{"compound": "Nb5CN4", "space_group": "No. 166", "system": "P = 6 GPa", "method": "DFT (PBEsol)", "average DOS within approximately ±0.2 eV of the Fermi level [states/eV per atom]": 0.422}
{"compound": "Ga2SbCl", "space_group": "P-6m2", "method": "PBE+SOC", "average DOS within approximately ±0.2 eV of the Fermi level [states/eV per atom]": 0.243}
{"compound": "Ti2NCl", "space_group": "P-6m2", "method": "DFT (r2SCAN)", "average DOS within approximately ±0.2 eV of the Fermi level [states/eV per atom]": 0.463, "⟨vF⟩ [10⁵ m/s]": 2.863}
{"compound": "PtPdSi2", "space_group": "P21/m", "system": "-1% biaxial strain in the (001) plane", "method": "DFT (PBEsol)", "average DOS within approximately ±0.2 eV of the Fermi level [states/eV per atom]": 0.240, "total energy per atom referenced to zero strain [meV/atom]": 2.377, "avg. in-plane stress (+ = tension) [GPa]": -2.713}
{"compound": "HfTi2NbSi4", "space_group": "No. 47", "system": "(001) plane strained biaxially by -2.4%", "method": "DFT (r2SCAN)", "average DOS within approximately ±0.2 eV of the Fermi level [states/eV per atom]": 0.524, "total energy per atom referenced to zero strain [meV/atom]": 9.525, "avg. in-plane stress (+ = tension) [GPa]": -3.982}
{"compound": "hcp Cu", "method": "DFT (PBEsol)", "average DOS within approximately ±0.2 eV of the Fermi level [states/eV per atom]": 0.324, "⟨vF⟩ [10⁵ m/s]": 10.01}
{"compound": "InBi", "space_group": "No. 194", "method": "DFT (r2SCAN)", "remark": "doubtful", "average DOS within approximately ±0.2 eV of the Fermi level [states/eV per atom]": 0.508}
{"compound": "orthorhombic PtSi", "method": "DFT (PBE)", "average DOS within approximately ±0.2 eV of the Fermi level [states/eV per atom]": 0.233}
{"compound": "Ru3Ir2Co", "space_group": "No. 164", "system": "uniaxial [0001] strain of +1.5%", "method": "DFT (PBE)", "average DOS within approximately ±0.2 eV of the Fermi level [states/eV per atom]": 1.066, "electron spin polarization in an energy window around EF [%]": -9.28, "largest local spin magnetic moment μ_spin [μ_B]": 1.359}
{"compound": "Hf2WSiC4", "space_group": "No. 156", "system": "P = 6 GPa", "method": "WC", "average DOS within approximately ±0.2 eV of the Fermi level [states/eV per atom]": 0.412}
{"compound": "AlGeSiO6", "space_group": "P2", "system": "+1.6% biaxial strain in the (001) plane", "method": "DFT (PBEsol)", "average DOS within approximately ±0.2 eV of the Fermi level [states/eV per atom]": 0.744}
{"compound": "YNiC2", "space_group": "Amm2", "system": "-3% biaxial strain in the (001) plane", "method": "DFT-LDA", "average DOS within approximately ±0.2 eV of the Fermi level [states/eV per atom]": 0.357, "⟨vF⟩ [10⁵ m/s]": 3.307, "total energy per atom referenced to zero strain [meV/atom]": 21.91, "avg. in-plane stress (+ = tension) [GPa]": -10.36}
{"compound": "Pt3Al4", "space_group": "No. 12", "system": "in the unit cell of Ni3Al4", "method": "DFT (PBEsol)", "average DOS within approximately ±0.2 eV of the Fermi level [states/eV per atom]": 0.302}
{"compound": "AuCu3In4", "space_group": "No. 10", "method": "PW91", "average DOS within approximately ±0.2 eV of the Fermi level [states/eV per atom]": 0.436}
{"compound": "IrNiGeSi", "space_group": "Pm", "method": "DFT-LDA", "average DOS within approximately ±0.2 eV of the Fermi level [states/eV per atom]": 0.356}
{"compound": "AuCd3", "space_group": "No. 221", "system": "under biaxial strain of +1.6% in the (001) plane, other dimensions fixed", "method": "DFT-LDA", "average DOS within approximately ±0.2 eV of the Fermi level [states/eV per atom]": 0.311}
{"compound": "PtHgSeTe", "space_group": "No. 123", "system": "in the unit cell of PtPbSeTe", "method": "DFT (r2SCAN)", "average DOS within approximately ±0.2 eV of the Fermi level [states/eV per atom]": 0.531, "⟨vF⟩ [10⁵ m/s]": 8.257}
{"compound": "ScVSi2", "space_group": "No. 26", "system": "uniaxial [001] strain of +1.5%", "method": "DFT (r2SCAN)", "average DOS within approximately ±0.2 eV of the Fermi level [states/eV per atom]": 0.323}
{"compound": "TiSe", "space_group": "P63/mmc", "system": "on the lattice of TiS", "method": "DFT (PBEsol)", "average DOS within approximately ±0.2 eV of the Fermi level [states/eV per atom]": 0.470}
{"compound": "Sr2TiTaO6", "space_group": "No. 123", "system": "[110], [001] shear strain component = +4.5%", "method": "DFT (PBE)", "average DOS within approximately ±0.2 eV of the Fermi level [states/eV per atom]": 0.204}
{"compound": "L10 PdFe", "space_group": "No. 123", "method": "vdW-DF2", "average DOS within approximately ±0.2 eV of the Fermi level [states/eV per atom]": 0.591, "⟨vF⟩ [10⁵ m/s]": 5.089, "electron spin polarization in an energy window around EF [%]": -61.17, "largest local spin magnetic moment μ_spin [μ_B]": 2.882, "expt.": "ordered moment = 3.01 μB (for Fe, extrapolated from room temperature to 0 K, by neutron diffraction)"}
{"compound": "Fe2PtPd", "space_group": "Cmmm", "system": "at 8 GPa", "method": "LDA (VWN)", "average DOS within approximately ±0.2 eV of the Fermi level [states/eV per atom]": 0.666, "⟨vF⟩ [10⁵ m/s]": 4.196, "electron spin polarization in an energy window around EF [%]": -35.92, "largest local spin magnetic moment μ_spin [μ_B]": 2.776}
{"compound": "Ta6BSi2", "space_group": "No. 189", "method": "DFT (PBE)", "average DOS within approximately ±0.2 eV of the Fermi level [states/eV per atom]": 1.002}
{"compound": "SnS2", "space_group": "No. 194", "method": "DFT-LDA", "remark": "doubtful", "average DOS within approximately ±0.2 eV of the Fermi level [states/eV per atom]": 0.304}